Calculated properties

SiGe (Pmc21), neutral Si vacancy (next to 2 Ge and 2 Si), 24-atom cell, Ge-rich by DFT-LDA → formation energy 2.58 eV
orthorhombic Be2CdSe3TeZn (Pmm2, orthorhombic) by DFT (PBE) → average volume per atom 23.0 Å³/atom
rhombohedral zirconium nitride chloride (R-3m, rhombohedral) by DFT-LDA → harmonic mean of the directional hole effective masses 0.817 m_0
trigonal Ga3P2Sb(11-20) surface (P3m1, trigonal), slab thickness = 6.0 Å by PET-OMAD-S (machine-learned potential) → surface energy per unit area 0.66 J m-2
monoclinic BiSSb3Se3Te2 (Cm, monoclinic) by PBE+D3 (remark: doubtful: it includes the strain energy of another functional's geometry) → formation energy per atom -0.17 eV per atom
orthorhombic C5HfNbTa2Zr(010) surface (Imm2, orthorhombic), slab thickness = 4.5 Å by r2SCAN meta-GGA → work function 3.16 eV
orthorhombic B2FeNi(010) surface (Amm2, orthorhombic), slab thickness = 7.3 Å by DFT (PBE) → magnetic moment 0.34 μ_B/atom
IrCo2Al (Immm) by PW91 → magnetic moment 0.85 μ_B/atom
SnCr2SiSe6, sheet by HSE06 hybrid DFT → largest atomic spin magnetic moment 3.277 μB
α-quartz silica(0001) surface, slab thickness = 7.3 Å by r2SCAN meta-GGA → computed minimum direct band gap 4.246 eV [lab value: bulk SiO2 (P42/mnm): optical gap = 8.75 eV (single crystal, 290 K, optical absorption threshold)]
monoclinic MoSe4Te4W3 (Pm, monoclinic), neutral Te-site vacancy (site 2 of 4), 24 atoms/cell by PBEsol0 → computed energy separation between the highest filled and lowest empty states 0.000 eV
trigonal tantalum disilicide (P3112, trigonal), Hf incorporated on the Ta sublattice, site fraction 1/9 by DFT (PBE) (remark: doubtful: it includes the strain energy of another functional's geometry) → substitution energy -0.33 eV
rhombohedral perovskite lanthanum aluminate by GW (G0W0@PBE) → computed band-gap energy 5.94 eV [lab value: band gap = 5.6 eV (single crystal, optical measurement)]
monoclinic As3Bi2Br3In2 (Cm, monoclinic), 2D sheet, layer number N = 1 by PET-OMAD-S+D3(BJ) (machine-learned potential) → cleavage energy 0.56 J m-2
trigonal AlAs3In2(11-20) surface (P3m1, trigonal), slab thickness = 8.5 Å by HSEsol → valence band maximum below the vacuum level 5.56 eV
VRu2IrO8 (Pm) by r2SCAN meta-GGA → density of states N(E) averaged over approximately E_F ± 0.4 eV 0.517 states/eV per atom, spin polarization P close to the Fermi level 19.54 %, largest atomic spin magnetic moment 0.887 μB
zinc oxide(10-10) surface, slab thickness = 11.4 Å by DFT-LDA → conduction band minimum below the vacuum level 5.20 eV [lab value: electron affinity = 4.6 eV ((10-10) face)]
monoclinic titanium trisulfide (P21/m, monoclinic), 2D sheet, 2-layer slab by PBE+D3(BJ) → ⟨d_NN⟩ 2.247 Å, thickness between the outermost atoms 14.30 Å, average layer spacing d_avg 8.628 Å
blue gold (AuIn2), neutral interstitial Au, in the indium-rich limit, using a cell of 24 atoms by MACE-MPA-0 (machine-learned potential) → formation energy 1.26 eV
monoclinic In4S2SeTe (Cm, monoclinic), 2D sheet, layer number N = 1 by PET-MAD-S 1.6+D3(BJ) (machine-learned potential) → cleavage energy 0.28 J m-2
3R-niobium disulfide (R3m, rhombohedral) by SCAN (remark: doubtful: it includes the strain energy of another functional's geometry) → formation energy per atom -1.21 eV per atom [lab value: NbS2 (phase not stated): formation enthalpy = -356 kJ/mol (298.15 K)]
HfZrZn, (110) film, about 9 Å thick by DFT (PBEsol) → density of states N(E) averaged over approximately E_F ± 0.2 eV 1.050 states/eV per atom
trigonal Al10MoW (P312, trigonal), Sn incorporated on the Al sublattice (site 5 of 5), site fraction 1/30 by PET-OMat-S (machine-learned potential) → substitution energy 1.20 eV
Pd2Cu3 (R-3m) by EAM (force field) → elastic stiffness coefficient c44 33.71 GPa